Calculated properties

Compound	Symmetry	System	Method	Result	lab value
tetragonal KBiZr2O6	P4/mmm, no. 123	-	PBEsol	atomic volume 13.8 Å³ per atom	-
rhombohedral MgZnO2	R-3m, no. 166	-2.4% equibiaxial strain in (0001)	PBE	lattice parameter along the a axis 2.969 Å; lattice parameter c 15.02 Å; mass density 5.289 g/cm3; mean nearest-neighbour distance 2.109 Å; minimum first-shell coordination distance d_min of O 2.095 Å; longest O–X distance (X = first-shell neighbor) 2.151 Å	-
tetragonal NbAg	P4/nmm, no. 129	-	r²SCAN	atomic volume 17.7 Å³ per atom	-
InGaAlP3	P3m1	-	SevenNet-0 (machine-learned potential)	elastic stiffness coefficient c44 25.52 GPa; Poisson's ratio (Hill) 0.319; empirically predicted hardness HV 4.402 GPa; polycrystalline P-wave velocity 5.424 km s⁻¹; speed of sound (shear waves, polycrystal) 2.797 km s⁻¹; Debye temperature derived from elastic moduli 329.7 K	-
rock-salt TlBr	Fm-3m	-	GW (G0W0@LDA)	calculated lowest direct band-gap energy E_dir 3.134 eV	TlBr (Pm-3m): smallest direct gap 3.05 eV (optical)
rhombohedral BiAlO3	R3c, no. 161	-	LAK	atomic volume 11.4 Å³ per atom	-
trigonal NbSbBr	P3m1, no. 156	-	r2SCAN+rVV10	calculated electronic band gap 0.00 eV	-
InGa2N3	Cmc21	-1% uniaxial strain along [100]	PBEsol	lattice parameter along the a axis 3.246 Å; unit cell dimension b 17.24 Å; lattice parameter c 5.374 Å; mass density 6.543 g/cm3; mean nearest-neighbour distance 1.973 Å; minimum first-shell coordination distance d_min of Ga 1.930 Å	-